Calculated properties

In the lab, Ga2S3 (Cc) shows a bulk modulus of 47 GPa (powder, high-pressure X-ray diffraction). r2SCAN+rVV10 predicts that monoclinic gallium(III) sulfide has a bulk elastic modulus of 42 GPa.
GGA-PBEsol predicts that Al4N3F3 (space group C2) has a bulk elastic modulus of 162 GPa.
PET-OMat-S (machine-learned potential) predicts that NiPt3Si4 (space group Pm) has a bulk elastic modulus of 170 GPa.
GGA-PBE predicts that Al2NP (space group R3m, rhombohedral) has a bulk elastic modulus of 109 GPa.
GGA-PBEsol predicts that K2AlInTe4 (space group I-42m, tetragonal) has a bulk elastic modulus of 20 GPa.
r2SCAN meta-GGA gives ScGaO3 (space group R32, rhombohedral) a bulk elastic modulus of 209 GPa.
PET-MAD-S 1.6 (machine-learned potential) predicts that MoSi3C4 (space group P3m1, trigonal) has a bulk elastic modulus of 209 GPa.
MACE-MPA-0 (machine-learned potential) gives Zr6C5N (space group P-31m, trigonal) a bulk elastic modulus of 228 GPa.